Computed values

- MoSeTe, nanosheet: rSCAN (remark: doubtful) ionisation energy 5.8 eV
- Al4ZrC4 [P-3m1], at p = 4 GPa: r2SCAN cell parameter a 3.318 angstrom, unit cell dimension c 21.83 angstrom, density ρ 3.945 g/cm³, avg. NN distance rNN 2.027 angstrom, shortest Al–neighbor distance in the first coordination shell 1.903 angstrom, maximum first-shell Al–neighbour separation r_max 2.162 angstrom; vs measured: Al4ZrC4 (P-3m1) at ambient pressure: a = 3.325, c = 21.972 Å (X-ray powder diffraction)
- CuSeO4 (cupric selenate) [Cmcm], -1.5% [100] uniaxial strain: PBEsol magnetic moment per atom 0.2 Bohr magnetons per atom
- 3R-MoS2 [R3m], at 4 GPa: optB88-vdW volume 17 Å³/atom; vs measured: MoS2 (R3m) at ambient pressure: volume = 17.61 Å³/atom (diffraction)
- β-strontium disilicide [I41/amd], -0.75% equibiaxial strain in (001): PBE mean density of states in a window of roughly ±0.2 eV centred on EF 0.288 states/eV per atom, strain energy per atom 0.859 meV atom⁻¹, mean biaxial stress (tension positive) -0.798 GPa
- TiW [Cmmm], under +2.4% shear between [010] and [100]: r2SCAN calculated bandgap 0.0 eV
- MoNiSi2 [Pmn21], constrained to the TiNiSi2 lattice: PBEsol mean density of states in a window of roughly ±0.2 eV centred on EF 0.451 states/eV per atom
- GeZr2TiO8 [I-4]: WC volume 11 Å³/atom
- Al2Ga2N3As [Cm]: LDA volume 13 Å³/atom
- FePt (iron platinum) [R-3m]: PBEsol mean density of states in a window of roughly ±0.2 eV centred on EF 0.769 states/eV per atom, mean Fermi speed 4.398 10⁵ m/s, DOS spin polarization near EF -49.84 %, maximum spin magnetic moment on a single atom 2.842 μB; vs measured: FePt (chemically ordered): ordered moment = 2.8 μB (for Fe, neutron diffraction)
- simple cubic elemental silicon: PBE mean density of states in a window of roughly ±0.4 eV centred on EF 0.444 states/eV per atom, ω_max(Γ) of the simulation cell 245.0 cm^-1
- hexagonal pentaniobium trisilicide: MACE-MPA-0 (machine-learned potential) volume 16 Å³/atom; vs measured: Nb5Si3 (I4/mcm): volume = 16.03 Å³/atom (diffraction)
- WO2 (tungsten(IV) oxide) [Pa-3], constrained to the SnO2 lattice: PET-OMAD-S (machine-learned potential) speed of sound (longitudinal, polycrystalline) 4.765 km s⁻¹, transverse acoustic velocity vT in polycrystalline form 1.529 km s⁻¹, Debye characteristic temperature from elastic data 232.1 K
- Ca3TaO4 [Pm-3m], constrained to the Ca3VO4 lattice: PET-OMat-S (machine-learned potential) speed of sound (longitudinal, polycrystalline) 5.462 km s⁻¹, transverse acoustic velocity vT in polycrystalline form 3.240 km s⁻¹, Debye characteristic temperature from elastic data 451.4 K
- AgLuS2 [R-3m]: PET-MAD-S 1.6 (machine-learned potential) lowest zone-center optical phonon frequency (negative if imaginary) 38.46 cm^-1
- TaMo3S5Se3 [P3m1]: rev-vdW-DF2 calculated bandgap 0.0 eV
- Mn2PtNi5 [P4/mmm]: BLYP (remark: doubtful: it includes the strain energy of another functional's geometry) formation energy from the elements -0.1 eV/atom
- W3MoS8 [Imm2], +1% equibiaxial strain in (010): GFN1-xTB (tight binding) CBM effective mass 0.74 mₑ
- Fe2CoNi2 [R-3m]: MACE-MPA-0 (machine-learned potential) lowest zone-center optical phonon frequency (negative if imaginary) 66.54 cm^-1
- BiPTa2O4S4, sheet: PBEsol hole eff. mass (directional harmonic avg.) 2.591 mₑ
- Sr3HfMn2O9 [P4mm], -1.5% biaxial strain in the (001) plane: PBEsol mean density of states in a window of roughly ±0.4 eV centred on EF 0.304 states/eV per atom, DOS spin polarization near EF -19.50 %, maximum spin magnetic moment on a single atom 2.632 μB, strain energy per atom 2.174 meV atom⁻¹, mean biaxial stress (tension positive) -2.598 GPa
- FeRhPtAl [Pmmm]: PBEsol maximum first-shell Rh–neighbour separation r_max 2.825 angstrom
- Cu2AlGaS4 [I-4], -2% equibiaxial strain in (001): PBE0 calculated minimum direct band gap 3.194 eV
- ZrO2 [P42/nmc], at 7.5 GPa: PBE+SOC (remark: doubtful) hole eff. mass (directional harmonic avg.) 1.090 mₑ